How well do first-principles methods describe layered double perovskite Cs4CuSb2Cl12?

Band gap
- calculated, HSE06: 1.45 eV
- calculated, r2SCAN+rVV10: 0.47 eV
- calculated, r2SCAN+U+rVV10: 0.52 eV
- measured: 1.02 eV (layered vacancy-ordered perovskite)
- measured: 1.0 eV (monoclinic layered vacancy-ordered perovskite, UV-Vis spectroscopy)